Simulation summary

Experiment gives SrTiO3 (Pm-3m) an electron mass of 1.5 mₑ (a cyclotron mass, at a low temperature, by quantum oscillations, on electron-doped single crystals). When cubic SrTiO3 in Pm-3m is calculated with DFT (PBEsol), the average electron effective mass is 0.54 m0.
When Na2Li2SSe in R3m is calculated with DFT (r2SCAN), the average electron effective mass is 0.32 m0.